DFT results

AlZn₃ [I4/mmm] by OFR2 → average volume per atom 14.7 A^3/atom
VCo₂Si₃ [P4̄m2] by HSE06 → average volume per atom 12.7 A^3/atom
Al₃Ga₂P₄As [Imm2], (010) plane strained biaxially by +2.4% by LDA → average volume per atom 21.1 A^3/atom
ZnCd₂Se₂Te [I4̄m2] by Stillinger-Weber (force field) → average volume per atom 27.8 A^3/atom
Ca2AuMg [P4/mmm] by LDA → average volume per atom 24.0 A^3/atom
FeInF₆ [P1̄] by r2SCAN → average volume per atom 13.6 A^3/atom
Al₃InP₂As₂ [Amm2], uniaxial [100] strain of +2.4% by GFN1-xTB (tight binding) → average volume per atom 22.8 A^3/atom
Ba3NBi [P63/mmc] by rev-vdW-DF2 → average volume per atom 35.2 A^3/atom
RuNa₂O₂Cl₄ [I4/mmm] by r²SCAN+D3(BJ) → average volume per atom 19.3 A^3/atom
NiYLiSi [F4̄3m] by LDA → average volume per atom 14.2 A^3/atom
PdNb₂ [Fmmm] by PET-MAD-S 1.6 (machine-learned potential) → average volume per atom 16.9 A^3/atom
Cd₂Sn₂STe₂Se [Pm] by r²SCAN+rVV10 → average volume per atom 27.4 A^3/atom
Mg₃BeSTe₃ [R3m] by LDA → average volume per atom 26.7 A^3/atom
MgGe₂ [R3̄m] by MS1 → average volume per atom 20.8 A^3/atom
tetrataenite (FeNi), (110) plane strained biaxially by +0.5% by LAK → average volume per atom 11.9 A^3/atom; vs observed: unstrained FeNi (P4/mmm): volume = 11.49 Å³/atom (diffraction)
Li2Te [P63/mmc] by PET-OMAD-S (machine-learned potential) → average volume per atom 22.4 A^3/atom; vs observed: Li2Te (Fm-3m): volume = 22.93 Å³/atom (diffraction)